Simulation summary

formula  symmetry  functional  remark  result  experiment
tetragonal Au$_{2}$O$_{4}$Pb  I4$_{1}$/a, #88  MACE-MPA-0 (machine-learned potential)  -  lowest optical phonon at the zone centre (negative if imaginary) 50.93 cm⁻¹  -
rhombohedral CoF$_{3}$  R$\bar{3}$c, #167  RPBE  doubtful  volume 12.2 Å³ per atom  volume = 12.09 Å³/atom (diffraction)